DFT results

Mg-Gd-Pd compound Mg$_{2}$GdPd (I4/mmm, tetragonal) / r2SCAN meta-GGA / magnetic moment per atom: 0.00 μB/atom
stannite Cu2CdSnS4 (I-42m), +1% uniaxial strain along [110], other dimensions held / SOGGA / total energy per atom referenced to zero strain: 0.669 meV per atom / uniaxial stress (tension positive): 1.207 GPa
titanium silicide (Ti$_{5}$Si) (Cmmm, orthorhombic), at 5 GPa / r2SCAN meta-GGA / density of states within about 0.2 eV of the Fermi energy: 1.017 states/eV per atom / enthalpy with the R32 phase taken as zero: 29.68 meV per atom
Pt-Au-Ag compound PtAuAg$_{10}$ (Cm, monoclinic), +0.8% uniaxial strain along [010] / r2SCAN meta-GGA / volume per atom: 17.2 Å³ per atom
C$_{4}$Cl$_{3}$CoO$_{4}$Pb (R3, rhombohedral), on the lattice of C4Cl3CoO4Ge / r2SCAN+D3(BJ) (remark: doubtful) / hole effective mass (harmonic mean over directions): 5.769 m_e
barium mercury silicide (BaHgSi) (P6$_{3}$/mmc, hexagonal) / HSE12 / theoretical energy gap: 0.00 eV
CsNaBr2 (P4/nmm), on the lattice of CsAgBr2 / HSE06 hybrid DFT / theoretical minimum direct band gap: 5.393 eV
Li2ScRuO6 (Fm-3m) / MACE-MPA-0 (machine-learned potential) / volume per atom: 12.2 Å³ per atom
TaWSSe$_{3}$ (P$\bar{3}$m1, trigonal) / HSE06+D3(BJ) (remark: without LO-TO splitting) / ω$_{max}$(Γ): 432 cm⁻¹
Nb$_{4}$Ru$_{4}$CN$_{3}$ (Amm2, orthorhombic) / HSEsol (remark: doubtful: it includes the strain energy of another functional's geometry) / energy relative to the ordered I4mm structure: -3.645 meV per atom
Cs$_{4}$KCuO$_{2}$Te (P4/mmm, tetragonal) / DFT (PBEsol) / elastic modulus C$_{33}$: 42.67 GPa / elastic modulus C$_{44}$: 4.71 GPa / ν$_{H}$: 0.338 / longitudinal wave velocity of the polycrystalline aggregate: 2.699 km s⁻¹ / transverse sound velocity v$_{t}$ of the polycrystalline aggregate: 1.336 km s⁻¹ / Θ$_{D}$ (elastic): 136.7 K
mercuric telluride (P4$_{2}$/mnm, tetragonal) / DFT (PBEsol) / volume per atom: 36.6 Å³ per atom; vs experiment: HgTe (F-43m): volume = 33.50 Å³/atom (diffraction)
Ga$_{3}$Al$_{2}$P$_{4}$Bi (R3m, rhombohedral) / rSCAN / density of states within about 0.2 eV of the Fermi energy: 0.092 states/eV per atom
molybdenum tantalum selenide (MoTaSe$_{4}$) (C2/m, monoclinic) / r2SCAN+rVV10 / theoretical energy gap: 0.00 eV
Ni4Cu3 (I4/mmm) / DFT (PBEsol) / formation energy per atom: 0.09 eV atom⁻¹
Hf-Pd-Ru-Ga compound HfPdRuGa (F$\bar{4}$3m, cubic) / HSE06 hybrid DFT / density of states within about 0.2 eV of the Fermi energy: 0.552 states/eV per atom / mean Fermi speed: 5.074 10⁵ m/s / elastic modulus C$_{11}$: 136.0 GPa / elastic modulus C$_{12}$: 218.8 GPa / elastic modulus C$_{44}$: 83.23 GPa
Mo-Co-Pd-Pt compound Mo$_{5}$CoPd$_{3}$Pt (Pmm2, orthorhombic) / DFT (PBEsol) / magnetic moment per atom: 0.01 μB/atom
scandium silver oxide (ScAg$_{2}$O$_{4}$) (I4$_{1}$/a, tetragonal), +1.5% uniaxial strain along [001], other dimensions held / r2SCAN meta-GGA / total energy per atom referenced to zero strain: 1.903 meV per atom / uniaxial stress (tension positive): 3.738 GPa
BaGeAs$_{2}$O$_{8}$ (C2/m, monoclinic), -0.8% biaxial strain in the (001) plane / r2SCAN meta-GGA / volume per atom: 13.9 Å³ per atom
Mn-Co-Ga compound Mn$_{3}$Co$_{4}$Ga (I4$_{1}$/amd, tetragonal) / r2SCAN meta-GGA / volume per atom: 11.4 Å³ per atom
Ni-Cu compound Ni$_{2}$Cu$_{7}$ (Immm, orthorhombic), on the lattice of Ag2Cu7 / DFT (PBEsol) / magnetic moment per atom: 0.09 μB/atom
magnesium nickel tin oxide (MgNiSn$_{2}$O$_{6}$) (R3, rhombohedral) / r2SCAN+rVV10 (remark: doubtful: it includes the strain energy of another functional's geometry) / formation energy per atom: -1.99 eV atom⁻¹
Co-Ni-In compound Co$_{2}$NiIn$_{3}$ (I4/mmm, tetragonal), I4/mmm order with 67% unlike pairs / MACE-MPA-0 (machine-learned potential) / transverse sound velocity v$_{t}$ of the polycrystalline aggregate: 2.321 km s⁻¹ / Θ$_{D}$ (elastic): 311.1 K
Co-Mn compound CoMn$_{3}$ (P4/nmm, tetragonal) / PBEsol+SOC (remark: doubtful: the run may have ended in a false, metastable or unconverged electronic or spin state) / magnetic moment per atom: 0.00 μB/atom
potassium copper sulfide (KCuS) (Cmcm, orthorhombic) / BLYP / effective mass of electrons: 0.18 m_e
Pb$_{2}$Mg$_{3}$S$_{4}$Se (R3m, rhombohedral) / DFT-LDA (remark: doubtful: it includes the strain energy of another functional's geometry) / formation energy per atom: -1.04 eV atom⁻¹
Ti2W10Al3Cu (Fmm2), +4.5% biaxial strain in the (001) plane / EAM (force field) / volume per atom: 17.7 Å³ per atom
Ba$_{2}$Pd$_{2}$SeS$_{3}$ (C2, monoclinic) / rSCAN (remark: doubtful: it includes the strain energy of another functional's geometry) / formation energy per atom: -1.41 eV atom⁻¹
tetradymite Bi$_{2}$STe$_{2}$ / rev-vdW-DF2 / volume per atom: 31.6 Å³ per atom; vs experiment: volume = 32.29 Å³/atom (diffraction)
Ru-Co-Ag compound Ru$_{3}$Co$_{4}$Ag (Cm, monoclinic) / DFT (PBEsol) / formation energy per atom: 0.28 eV atom⁻¹
Ag3SO4F (P-43m), -3.6% biaxial strain in the (001) plane / r2SCAN meta-GGA / theoretical energy gap: 1.02 eV
magnesium orthogermanate (Cmc2$_{1}$, orthorhombic) / revTPSS / theoretical energy gap: 3.62 eV; vs experiment: Mg2GeO4 (spinel, Fd-3m): optical gap = 5.1 eV (film, spectroscopic ellipsometry)